DFT results

## ordered Hg0.75Zn0.25Se0.5Te0.5 in No. 25
PET-OMAD-S (machine-learned potential) results
bulk modulus: 47 GPa

## AsTlF6 in No. 148
PBEsol results
density: 4.984 g/cm³
mean distance to the nearest neighbour: 2.037 Å
lattice constant a: 5.571 Å
lattice constant c: 14.62 Å
mean distance from the As site to its 6 nearest neighbours: 2.014 Å
expt.: a = 7.55 Å (powder XRD)

## C9H11ClN2O in No. 2, at 2 gigapascals
HISS results
calculated smallest direct gap: 3.829 eV

## Nb2Co3Ir in R-3m
r2SCAN results
calculated band gap: 0.00 eV

## In3Ca in No. 221
PBEsol results
remark: without LO-TO splitting
highest zone-center phonon: 185 cm-1

## ScSe in No. 194
PET-OMat-S (machine-learned potential) results
bulk modulus: 82 GPa

## Al3Cu2CoTaScLi in No. 6, +0.8% equibiaxial strain in (001)
HSE06 results
volume: 15.2 Å³/atom

## ordered TiSe2.5S0.5 in No. 6
PET-OMAD-S (machine-learned potential) results
remark: doubtful: it includes the strain energy of another functional's geometry
formation energy: -0.90 eV/atom

## Ge3Pb5 in Fmm2
r2SCAN+rVV10 results
density of states within about 0.2 eV of the Fermi level: 0.218 states/eV per atom

## AlCo4Hf3 in No. 166, same cell size and shape as Hf3Ru4Al
LAK results
magnetic moment: 0.38 μB/atom

## ZrGeO4 in No. 8
DD-r2SCANH results
calculated band gap: 5.82 eV

## ordered LaP0.5As0.5 in No. 123
PBEsol+D3 results
volume: 27.1 Å³/atom

## SmBaGe2 in No. 63
r2SCAN results
density of states within about 0.2 eV of the Fermi level: 1.516 states/eV per atom
spin polarisation near the Fermi level: 83.68 %
largest spin moment on one atom: 5.655 μB

## BeNaAs in No. 194, -1% equibiaxial strain in (10-10)
PBEsol results
remark: without LO-TO splitting
highest zone-center phonon: 597 cm-1

## Ga5NiLu in No. 123, +3% equibiaxial strain in (001)
r2SCAN results
strain normal to the (001) plane: -1.810 %

## AlGa2B2P5 in No. 160, R3m site ordering, fraction of unlike pairs = 14%
HSE06 results
calculated band gap: 1.47 eV

## AlB6P7 in R3
HSE06 results
volume: 12.6 Å³/atom

## RhTi in No. 123, uniaxial strain ∥ [001]: +3%, transverse dimensions constant
rSCAN results
mean Fermi velocity: 3.561 10⁵ m/s

## FeNaRb2H6 in No. 164
r2SCAN results
magnetic moment: 0.10 μB/atom

## CBr4 in No. 121
HSE06+D3 results
electron effective mass: 1.43 m_e

## InNiTlF6 in No. 149, same cell size and shape as TlNiGaF6
PBEsol results
calculated band gap: 1.59 eV

## Ag4Cu in No. 71
HSE12 results
density of states within about 0.2 eV of the Fermi level: 0.208 states/eV per atom

## Ga3AgFe2 in No. 123, same cell size and shape as Fe2AgAl3
PBEsol+SOC results
magnetic moment: 0.12 μB/atom

## FeRuTiHf in No. 99
PET-OMat-S (machine-learned potential) results
formation energy: -0.53 eV/atom

## Ni2FeTa in No. 123
r2SCAN results
density: 12.14 g/cm³
mean distance to the nearest neighbour: 2.531 Å
lattice constant a: 3.579 Å
lattice constant c: 3.781 Å
mean distance from the Fe site to its 12 nearest neighbours: 2.579 Å

## D022 Al3V in No. 139
HSE06 results
volume: 14.4 Å³/atom

## PdGeS in Pca21, -0.75% biaxial strain in the (010) plane
mBJ results
median energy of the optical transitions: 2.516 eV

## LiSnH in P21/m
PBEsol results
mean distance from the Li site to its 3 nearest neighbours: 2.160 Å

## In2Ba3O6 in No. 139, -1.6% equibiaxial strain in (001)
r2SCAN results
lattice constant a: 4.140 Å
lattice constant c: 21.92 Å
density: 6.521 g/cm³
mean distance to the nearest neighbour: 2.251 Å
shortest distance from O to its first shell of neighbours: 2.097 Å
longest distance from O to its first shell of neighbours: 2.113 Å
expt.: unstrained In2Ba3O6 (I4/mmm): a = 4.192, c = 21.689 Å (diffraction)

## Ru2CeSb2 in No. 139
PET-OMat-S (machine-learned potential) results
volume: 21.8 Å³/atom

## MnIr2Al in P4/mmm
PBEsol results
density: 14.41 g/cm³
mean distance to the nearest neighbour: 2.594 Å
lattice constant a: 4.226 Å
lattice constant c: 3.009 Å
mean distance from the Ir site to its 12 nearest neighbours: 2.725 Å

## C4H6N2Te2Ge in No. 59, at 3 gigapascals
HSE06+D3(BJ) results
calculated band gap: 2.85 eV